DFT (r2SCAN) predicts that Sc<sub>3</sub>Cu<sub>4</sub>Si<sub>4</sub> [Immm] has an atomic volume of 14.9 A^3/atom.
DFT (r2SCAN) gives MnPt [P4/mmm] an atomic volume of 15.1 A^3/atom. As measured, it has a volume of 14.66 Å³/atom (diffraction).
DFT (r2SCAN) gives SrSi<sub>2</sub> [P-3m1] an atomic volume of 23.4 A^3/atom. Experimentally, SrSi2 (P4132) has a volume of 23.26 Å³/atom (diffraction).
r2SCAN+rVV10 predicts that CdInSbTe [Cc] has an atomic volume of 34.8 A^3/atom.
HSE06+D3 predicts that CsPbBr<sub>3</sub> [Pnma] has an atomic volume of 36.2 A^3/atom. As measured, it has a volume of 39.66 Å³/atom (293 K, diffraction).
hybrid DFT (HSE06) gives NdHfSbO6 [P312] an atomic volume of 14.0 A^3/atom.
HSEsol gives ZrSnTe<sub>4</sub> [Cmc2<sub>1</sub>] an atomic volume of 31.3 A^3/atom.
DFT (r2SCAN) gives LiMg<sub>3</sub>Pb<sub>2</sub> [Pn-3m] an atomic volume of 26.2 A^3/atom.